DFT results

| crystal | space group | system | measured | method | remark | heat of formation [eV/atom] |
|---|---|---|---|---|---|---|
| Y2BiTe | Fd-3m | - | - | TM | doubtful: it includes the strain energy of another functional's geometry | -1.2 |
| MgZn₄S₃Se₂ | R3m, #160 | - | - | r²SCAN | - | -1.1 |
| Pb₂SSe | - | atomically thin sheet | - | WC | doubtful: it includes the strain energy of another functional's geometry | -0.4 |
| Zr3FeCu | Fmmm | - | - | SOGGA | doubtful: it includes the strain energy of another functional's geometry | -0.1 |
| Cu2ZnSnSe4 | I-42m | - | Cu2ZnSnSe4 (I-4): formation enthalpy -392 kJ/mol, or -0.5079 eV/atom (calorimetry of direct synthesis from the elements) | SCAN+rVV10 | doubtful: it includes the strain energy of another functional's geometry | -0.4 |
| Ta₇Ru | I4/mmm, #139 | - | - | r²SCAN+SOC | - | -0.2 |
| V₂Sn₃S₆Se₄ | P3m1, #156 | - | - | HSE | doubtful: it includes the strain energy of another functional's geometry | -0.6 |
| SnTiS₃Te | P3m1, #156 | - | - | LAK | doubtful: it includes the strain energy of another functional's geometry | -0.7 |